LDA gives the Mn-Cd-Ni compound MnCdNi2 in #139 (using the MnCdAl2 cell parameters) a magnetic moment of 0.0 Bohr magnetons per atom.
PBEsol predicts that the Fe-Zn compound Fe3Zn in #225 has a magnetic moment of 1.7 Bohr magnetons per atom.
rev-vdW-DF2 gives TiReS4 (titanium rhenium sulfide) in #164 (under an applied pressure of 3 GPa) a magnetic moment of 0.1 Bohr magnetons per atom.
WC gives the Ir-Co-Pt compound Ir2CoPt in #99 (up-down-up-down spin configuration) a magnetic moment of 0.0 Bohr magnetons per atom.
WC gives MnPd5P (manganese palladium phosphide) in #123 (using the MnNi5P cell parameters) a magnetic moment of 0.6 Bohr magnetons per atom. Experimentally, unstrained MnPd5P (anti-CeCoIn5-type tetragonal, P4/mmm) has a saturation moment per atom of 0.5714 μB (powder, 2 K, isothermal magnetization).
PBEsol gives UIrSi (uranium iridium silicide) in #62 (biaxially strained by +1.5% in the (001) plane, cell otherwise fixed) a magnetic moment of 0.4 Bohr magnetons per atom.
r2SCAN+rVV10 predicts that MoPt2Se6 in C2/m has a magnetic moment of 0.2 Bohr magnetons per atom.
BEEF-vdW predicts that the Ti-Ru compound Ti3Ru in #225 (under an applied pressure of 2.5 GPa) has a magnetic moment of 0.5 Bohr magnetons per atom.